{"formula": "α-AlNaO2", "xc": "PET-OMAD-S (machine-learned potential)", "volume per atom [Å³ per atom]": 9.5}
{"formula": "ClNi", "sg": "Fm-3m, cubic", "xc": "DFT-LDA", "remark": "doubtful", "volume per atom [Å³ per atom]": 13.3}
{"formula": "IK", "sg": "Fm-3m, cubic", "xc": "DFT (PBE)", "volume per atom [Å³ per atom]": 45.9, "experiment": "volume = 44.09 Å³/atom (diffraction)"}
{"formula": "GeSi2Sn", "sg": "P-4m2, tetragonal", "case": "-1.5% (001) biaxial strain", "xc": "r2SCAN meta-GGA", "volume per atom [Å³ per atom]": 23.7}
{"formula": "Al3Cu", "sg": "Pm-3m, cubic", "xc": "DFT (PBEsol)", "volume per atom [Å³ per atom]": 14.8}
{"formula": "antifluorite Mg2Si", "case": "uniaxial strain ε = +1.2% along [111]", "xc": "PET-OMat-S (machine-learned potential)", "volume per atom [Å³ per atom]": 21.6, "experiment": "unstrained Mg2Si (Fm-3m): volume = 21.34 Å³/atom (diffraction)"}
{"formula": "BN", "sg": "P-6m2, hexagonal", "case": "+1.5% (0001) biaxial strain", "xc": "rev-vdW-DF2", "volume per atom [Å³ per atom]": 9.1, "experiment": "unstrained BN (F-43m): volume = 5.91 Å³/atom (diffraction)"}
{"formula": "AlRu", "sg": "R-3m, rhombohedral", "xc": "DFT (PBEsol)", "volume per atom [Å³ per atom]": 13.2, "experiment": "AlRu (Pm-3m): volume = 13.39 Å³/atom (diffraction)"}
{"formula": "AlB3N4", "sg": "P-43m", "xc": "TPSS", "volume per atom [Å³ per atom]": 7.1}
{"formula": "AuSnY", "sg": "P6_3mc, hexagonal", "xc": "r2SCAN meta-GGA", "volume per atom [Å³ per atom]": 23.5, "experiment": "volume = 22.87 Å³/atom (diffraction)"}
{"formula": "BrCl2Cs3", "sg": "P-3m1, trigonal", "xc": "DFT (PBE)", "volume per atom [Å³ per atom]": 38.8}
{"formula": "SrH2", "sg": "Fm-3m", "xc": "DFT (PBE)", "volume per atom [Å³ per atom]": 16.8, "experiment": "SrH2 (Pnma): volume = 14.93 Å³/atom (293 K, diffraction)"}